{"compound": "zincblende Si₀.₅Ge₀.₅", "system": "under biaxial strain of +2.4% in the (110) plane", "method": "GGA-PBEsol", "lowest zone-center optical phonon frequency (negative if imaginary) [cm^-1]": 384.0, "directionally averaged lattice thermal conductivity κ_L at 300 K [W/mK]": 95.17, "Tr(κ_L)/3 at 300 K with zero isotopic mass variance [W/mK]": 134.2}
{"compound": "tetragonal ordered Ga₂Sb₀.₅As₀.₅Bi", "space_group": "I-4, no. 82", "method": "HSE", "cell volume per atom [A^3/atom]": 28.7}
{"compound": "rhombohedral ordered Hg₀.₃₇₅Cd₀.₆₂₅S", "space_group": "R3m, no. 160", "method": "PET-MAD-S 1.6 (machine-learned potential)", "Hill-averaged shear modulus G_H [GPa]": 13.08, "E_Hill [GPa]": 36.49, "single-crystal elastic constant C11 [GPa]": 81.28, "single-crystal elastic constant C12 [GPa]": 49.70, "single-crystal elastic constant C13 [GPa]": 43.78, "single-crystal elastic constant C33 [GPa]": 85.70}
{"compound": "Na3ScP2O8", "space_group": "C2/m", "method": "r²SCAN", "cell volume per atom [A^3/atom]": 11.8}
{"compound": "MoPt2-type Pt₂V", "method": "MEAM (force field)", "lowest zone-center optical phonon frequency (negative if imaginary) [cm^-1]": 109.8}
{"compound": "AlB2-type ScB₂", "space_group": "P6/mmm, no. 191", "method": "HSE03", "density of states within about 0.2 eV of the Fermi energy [states/eV per atom]": 0.245, "avg. Fermi velocity v_F [10⁵ m/s]": 6.881}
{"compound": "monoclinic InSiS₃", "space_group": "C2/m, no. 12", "method": "PBEsol+D3(BJ)", "remark": "doubtful: it includes the strain energy of another functional's geometry", "formation energy per atom [eV per atom]": -0.64}
{"compound": "cubic SnMoO₄", "space_group": "P2₁3, no. 198", "method": "r²SCAN", "total (electronic + ionic) dielectric constant": 16.3}
{"compound": "HfZrTi2Ni4Ge4", "space_group": "Pm", "method": "PET-OMat-S (machine-learned potential)", "cell volume per atom [A^3/atom]": 16.0}
{"compound": "tetragonal NiRh₂V", "space_group": "P4/mmm, no. 123", "method": "GGA-PBEsol", "single-crystal elastic constant C13 [GPa]": 205.8, "single-crystal elastic constant C33 [GPa]": 389.7, "single-crystal elastic constant C44 [GPa]": 166.1, "ν (Hill average)": 0.283, "longitudinal sound velocity v_l (polycrystalline) [km s⁻¹]": 6.561, "polycrystalline shear wave velocity [km s⁻¹]": 3.608}
{"compound": "cubic AgBC₄N₄", "space_group": "P-43m, no. 215", "system": "+2.25% [111] uniaxial strain, lateral dimensions fixed", "method": "HSE", "calculated lowest direct bandgap [eV]": 6.140}
{"compound": "orthorhombic Sn₆NiCoRe₄", "space_group": "Immm, no. 71", "method": "SevenNet-0 (machine-learned potential)", "remark": "doubtful: the cell and its end members may not have kept one structure", "ΔE_mix vs. Cmmm Re₂CoSn₃ and Cmmm Re₂NiSn₃ [meV/atom]": 1.120}
{"compound": "RbLi2SbBr6", "space_group": "R-3", "system": "-0.8% biaxial strain in the (0001) plane", "method": "mBEEF", "total energy per atom referenced to zero strain [meV/atom]": 0.461, "avg. in-plane stress (+ = tension) [GPa]": -0.193}
{"compound": "orthorhombic ordered Sc₀.₅Al₀.₅N", "space_group": "Pmc2₁, no. 26", "system": "+0.75% [010] uniaxial strain", "method": "PET-MAD-S 1.6 (machine-learned potential)", "remark": "doubtful: it relaxed to a cell whose proportions differ from the given one's by over 8%", "cell volume per atom [A^3/atom]": 12.2}
{"compound": "trigonal MoNbSe₃Te", "space_group": "P3m1, no. 156", "system": "under biaxial strain of -2% in the (0001) plane", "method": "HSE06+D3(BJ)", "cell volume per atom [A^3/atom]": 19.8}
{"compound": "wurtzite-stannite Cu₂MgSiSe₄", "method": "MACE-MPA-0 (machine-learned potential)", "cell volume per atom [A^3/atom]": 22.6, "measured": "volume = 21.98 Å³/atom (293 K, diffraction)"}
{"compound": "Mg2LaCu", "space_group": "F-43m", "method": "MACE-MPA-0 (machine-learned potential)", "longitudinal sound velocity v_l (polycrystalline) [km s⁻¹]": 3.840, "polycrystalline shear wave velocity [km s⁻¹]": 1.891, "Debye temperature from elastic constants [K]": 221.7}
{"compound": "trigonal VMnInCl₆", "space_group": "P312, no. 149", "method": "LDA", "remark": "doubtful: it relaxed to a cell whose proportions differ from the given one's by over 8%", "formation energy per atom [eV per atom]": -1.40}
{"compound": "rhombohedral ReCaF₆", "space_group": "R-3, no. 148", "method": "SevenNet-0+D3(BJ) (machine-learned potential)", "Hill-averaged shear modulus G_H [GPa]": 10.77, "E_Hill [GPa]": 23.63, "single-crystal elastic constant C11 [GPa]": 19.93, "single-crystal elastic constant C12 [GPa]": -4.15, "single-crystal elastic constant C13 [GPa]": 11.24, "single-crystal elastic constant C33 [GPa]": 33.61}
{"compound": "Ti2SiC", "space_group": "R3m", "method": "LDA", "density of states within about 0.2 eV of the Fermi energy [states/eV per atom]": 0.466, "avg. Fermi velocity v_F [10⁵ m/s]": 4.283}
{"compound": "trigonal Sn₂TiSr₃O₉", "space_group": "P-3m1, no. 164", "method": "rigid-ion Morse (force field)", "incompressibility [GPa]": 159}
{"compound": "hexagonal SnSc₄C₂Sb", "space_group": "P-6m2, no. 187", "method": "MACE-MPA-0 (machine-learned potential)", "single-crystal elastic constant C44 [GPa]": 48.11, "ν (Hill average)": 0.230, "longitudinal sound velocity v_l (polycrystalline) [km s⁻¹]": 5.648, "polycrystalline shear wave velocity [km s⁻¹]": 3.344, "Debye temperature from elastic constants [K]": 418.7}
{"compound": "tetragonal TiWSi₂", "space_group": "P4mm, no. 99", "system": "keeping the WMoSi₂ lattice", "method": "r²SCAN", "phonon-limited basal-plane resistivity at 300 K [uOhm cm]": 12.11, "300 K lattice-scattering resistivity along c [uOhm cm]": 43.06, "λ_e-ph": 0.386, "electron mean free path λ (300 K) [nm]": 7.096}
{"compound": "monoclinic Au₄RhSc", "space_group": "C2/m, no. 12", "method": "TM", "cell volume per atom [A^3/atom]": 16.7}